Simulation summary

Pb<sub>2</sub>CrOsO<sub>6</sub> (Fm-3m) was studied in r²SCAN, where its net magnetization equals 0.00 Bohr magnetons per atom.

Within r2SCAN+U, Sr<sub>2</sub>BiFeO<sub>6</sub> (I4/m) is found to have a ΔH<sub>f</sub> of -2.18 eV/atom.

LiMgRhPd (F-43m) was studied in GGA-PBE, where its theoretical density equals 6.93 g/cc, its atomisation energy per atom equals 3.52 eV/atom and its N(E<sub>F</sub>) equals 0.50 per eV per atom.

HfZrIr (I4/mmm) was studied in r²SCAN, where its calculated band gap E<sub>g</sub> equals 0.00 eV.

Within r2SCAN+rVV10, Ni<sub>2</sub>CoSe<sub>3</sub> (P6<sub>3</sub>/mcm) is found to have a shear modulus of elasticity of 35 GPa and a Young's modulus of 94 GPa.

TiV2RuP4 (P21212) was studied in r²SCAN, where its net magnetization equals 0.00 Bohr magnetons per atom.

Within HSE, BaPa<sub>2</sub>O<sub>6</sub> (P6<sub>3</sub>/mcm) is found to have a calculated smallest valence-to-conduction band separation at the same k-point of 5.26 eV.

Within GGA-PBE, AuO(IO<sub>3</sub>) (Cc) is found to have a ΔH<sub>f</sub> of -0.11 eV/atom.

MoTeI (F-43m) was studied in rev-vdW-DF2, where its ΔH<sub>f</sub> equals -0.21 eV/atom.

CoNi<sub>3</sub>Be<sub>4</sub> (P4/mmm) was studied in r²SCAN, where its bulk elastic modulus equals 204 GPa.

Mo3Te3Se (R-3) was studied in r2SCAN+rVV10, where its net magnetization equals 0.00 Bohr magnetons per atom.

Within r²SCAN, CaGa2O4 (Fd-3m) (no spin) is found to have a theoretical density of 4.93 g/cc and an atomisation energy per atom of 5.10 eV/atom.

U<sub>3</sub>AsN<sub>4</sub> (R-3m) was studied in r²SCAN, where its net magnetization equals 0.38 Bohr magnetons per atom.

Within r2SCAN+U, La4Fe3O12 (C2) is found to have a ΔH<sub>f</sub> of -2.57 eV/atom.

LuAgOSe (P4bm) was studied in r2SCAN+D4, where its theoretical density equals 8.95 g/cc and its formation energy ΔE<sub>cp</sub> relative to the most competing phases equals 48 meV/atom.

Within r²SCAN, Na<sub>5</sub>NiO<sub>2</sub>S (P4/mmm) is found to have a spin polarisation of the current along its most favourable direction of 0.0 %, a maximum altermagnetic splitting ΔE<sub>max</sub> of 0.00 eV and a mean altermagnetic band splitting of 0.000 eV.

Within HSEsol, CdAlGeN<sub>3</sub> (P2<sub>1</sub>) is found to have a calculated smallest valence-to-conduction band separation at the same k-point of 3.38 eV, a theoretical density of 5.94 g/cc and a formation energy ΔE<sub>cp</sub> relative to the most competing phases of 15 meV/atom.

SrPtSi (P2<sub>1</sub>3) was studied in GGA-PBE, where its theoretical density equals 7.36 g/cc, its formation energy ΔE<sub>cp</sub> relative to the most competing phases equals -215 meV/atom, its atomisation energy per atom equals 4.89 eV/atom and its N(E<sub>F</sub>) equals 0.19 per eV per atom.

TlIO<sub>3</sub> (R3m) was studied in G₀W₀@r2SCAN (with r2SCAN's spin-orbit coupling added), where its calculated G0W0+SOC direct band gap equals 4.15 eV and its calculated energy difference between the lowest direct and fundamental quasiparticle gaps (G₀W₀ including spin–orbit coupling) equals 0.00 eV.

Within r²SCAN, Li<sub>17</sub>Sr<sub>2</sub> (P6/mmm) is found to have a ΔH<sub>f</sub> of 0.02 eV/atom.

Experimentally, K2ReF6 (P-3m1) has a volume of 15.34 Å³/atom (diffraction). K<sub>2</sub>ReF<sub>6</sub> (Fm-3m) was studied in GGA-PBE, where its atomic volume equals 17.8 A^3/atom.

Rb<sub>2</sub>LiVS<sub>4</sub> (Fddd) was studied in r2SCAN+rVV10, where its energy change ΔE on losing sulfur as a solid equals 0.66 eV per S atom and its first-step mass loss due to S release equals 3.6 %.

Within r²SCAN, MgV<sub>4</sub>O<sub>5</sub> (I4/mmm) is found to have a ΔH<sub>f</sub> of -2.35 eV/atom.

Within r²SCAN, TiMo<sub>2</sub>C<sub>3</sub> (P-3m1) is found to have a bulk elastic modulus of 318 GPa.